DFT results

monoclinic TaSSe [P21/m] by rev-vdW-DF2 => calculated electronic band gap 0.00 eV; vs observed: TaSSe (1T, P-3m1): band gap 0 eV (a metal, no gap)
Cu3Al2 [C2/m], (100) surface, 3.5 Å film by PBEsol => calculated electronic band gap 0.00 eV; vs observed: bulk Cu3Al2 (δ): band gap 0 eV (metallic, no gap)
hexagonal NbC(10-10) slab [P63/mmc], 5.4 Å film by PBE => calculated electronic band gap 0.00 eV; vs observed: bulk NbC (phase not stated): band gap 0 eV (a metal, no gap)
rhombohedral GeSb2Se2Te2(10-11) slab [R-3m], 7.1 Å film by LDA => calculated electronic band gap 0.00 eV
tetragonal Y2PtZn(110) slab [P4/mmm], 10.1 Å film by PBEsol => calculated electronic band gap 0.00 eV
monoclinic ThTe2I2 [C2/m], sheet, 2 layers by r2SCAN+D3(BJ) => calculated electronic band gap 1.40 eV
trigonal ordered AlP0.5Sb0.5(11-20) slab [P3m1], 10.2 Å film by HSE06@PBE => calculated electronic band gap 1.47 eV
orthorhombic ordered InSe0.5S0.5(100) slab [Pmn21], 6.1 Å film by HSE06@PBE => calculated electronic band gap 1.38 eV
CuPt-ordered GaP0.5As0.5(11-20) slab, 4.0 Å film by PBE0@PBE => calculated electronic band gap 3.16 eV; vs observed: bulk GaP0.5As0.5 (alloy, F-43m): band gap 2.05 eV
triclinic SiO2 [P1] by PBEsol => calculated electronic band gap 5.76 eV; vs observed: SiO2 (amorphous, fused silica): band gap 9.0 eV (298 K)
Al5P3As2 [Imm2], (100) surface, 7.9 Å film by HSE06@PBE => calculated electronic band gap 2.01 eV
trirutile-type MgTa2O6(001) slab, 18.5 Å film by HSE06@PBE => calculated electronic band gap 4.71 eV; vs observed: bulk MgTa2O6 (P42/mnm): band gap 4.28 eV (absorption edge in optical transmission)
cubic MgO [Fm-3m] by PBE+D3(BJ) => calculated electronic band gap 4.53 eV; vs observed: band gap 7.8 eV (magnesia)
cubic ordered CdTe0.25S0.75 [P-43m] by LDA => calculated electronic band gap 0.57 eV
alpha-quartz GeO2 [P3121], (0001) surface, 5.7 Å film by PBE0@PBE => calculated electronic band gap 4.65 eV; vs observed: bulk GeO2 (hexagonal, quartz type, P3121): band gap 6.6 eV
c-BN(110) slab, 5.1 Å film by HSE06@PBE => calculated electronic band gap 4.09 eV; vs observed: bulk BN (cubic, F-43m): band gap 6.4 eV